{"formula": "BCd2O5Tl", "sg": "Pbam", "xc": "HSE", "calculated band gap E_g [eV]": 1.85}
{"formula": "NiAs-type MgSe", "sg": "P63/mmc", "xc": "HSE", "cell volume per atom [Å3/atom]": 20.5}
{"formula": "AsRbS6", "sg": "P21/m", "xc": "r2SCAN+rVV10", "compression modulus [GPa]": 14}
{"formula": "L10 CoPt", "sg": "P4/mmm", "expt.": "CoPt (phase not stated): density 15.7 g/cm³ (X-ray density)", "xc": "r²SCAN", "calculated density [g/cm³]": 15.79, "formation energy with respect to competing phases [meV/atom]": 3, "cohesion energy [eV atom⁻¹]": 5.34, "D(E_F) [per eV per atom]": 0.70}
{"formula": "Ba2Cu21Mg14Pt8", "sg": "P-3m1", "xc": "r²SCAN", "cell volume per atom [Å3/atom]": 16.3}
{"formula": "Ag31CuO32S8Te8", "sg": "P1", "xc": "r2SCANh", "calculated band gap E_g [eV]": 1.66}
{"formula": "Sc5GeSe5", "sg": "C2/m", "xc": "r²SCAN", "elastic shear modulus [GPa]": 50, "elastic modulus [GPa]": 123}
{"formula": "double perovskite MgMoO6Sr2", "sg": "I4/m", "expt.": "band gap 2.7 eV (powder, diffuse reflectance)", "xc": "r²SCAN", "calculated band gap E_g [eV]": 2.55}
{"formula": "FeN4V3", "sg": "P-6m2", "xc": "r²SCAN", "maximum atomic magnetic moment μ_max [Bohr magnetons]": 2.52, "saturation magnetization [T]": 0.00, "abs((N_↑ − N_↓)/(N_↑ + N_↓)) at E_F [%]": 0.00, "energy of the lowest non-ferromagnetic order relative to the ferromagnetic state [meV per magnetic atom]": -10}
{"formula": "InLiMg2Te4", "sg": "I-42m", "xc": "HSE", "calculated lowest direct bandgap [eV]": 2.68, "calculated band gap including spin-orbit coupling [eV]": 2.40}
{"formula": "Al2Se2Te2Zn", "sg": "C2", "xc": "r2SCAN+rVV10", "net magnetization [μB per atom]": 0.00}
{"formula": "NbCo5", "sg": "P4/mmm", "xc": "r²SCAN", "calculated density [g/cm³]": 9.24, "formation energy with respect to competing phases [meV/atom]": 52, "cohesion energy [eV atom⁻¹]": 5.00, "D(E_F) [per eV per atom]": 0.51}
{"formula": "In3SSe2", "sg": "Pnnm", "xc": "r2SCAN+rVV10", "hydrogenic donor binding energy [meV]": 12.5, "donor Bohr radius [angstrom]": 32.2, "effective static dielectric constant seen by a point charge": 17.6}
{"formula": "Cr4Mo2O9", "sg": "P-3c1", "xc": "r2SCAN+U", "enthalpy of formation [eV atom⁻¹]": -2.22}
{"formula": "BaF4MoO2", "sg": "P1", "xc": "r²SCAN", "self-trapping energy E_ST of a hole [eV]": 1.22, "depth of the in-gap state of the self-trapped hole [eV]": 3.06}
{"formula": "NaCa11Sb6", "sg": "P4/nmm", "xc": "r2SCAN+rVV10", "remark": "the magnetic order is undecided", "net magnetization [μB per atom]": 0.06}